DFT results

Formula	Symmetry	Case	Theory	Remark	net magnetic moment μ [μ_B/atom]	experimental value
orthorhombic CoFeB₂	No. 26	-3.6% biaxial strain in the (001) plane, other dimensions held	GGA-PBEsol	-	0.26	-
orthorhombic MnCrEu₂Sb₄	No. 44	-	GGA-PBEsol	doubtful	0.06	-
trigonal Bi₂Mg₂Eu	No. 164	-	GGA-PBE	-	1.40	saturation moment per atom 1.36 μB (trigonal CaAl2Si2-type, single crystal, 2 K, SQUID magnetometry)
LaFe9Ga4C	I4/mcm	-	GGA-PBE	-	1.05	-
Fe2CuAl	Pmmm	-	GGA-PBEsol	-	1.12	Fe2CuAl (F-43m): saturation moment per atom 0.825 μB (polycrystal, 5 K, SQUID magnetometry at 5 T)
orthorhombic NiMnCl₄	No. 65	+2.25% shear strain between [001] and [010]	GGA-PBE	-	0.50	-
Ba2RuNbO6	P4/mmm	+2.4% biaxial strain in the (110) plane, other dimensions held	GGA-PBE	-	0.14	-
double perovskite MoNiSr₂O₆	No. 87	-	PBEsol+U	not the ground state	0.20	-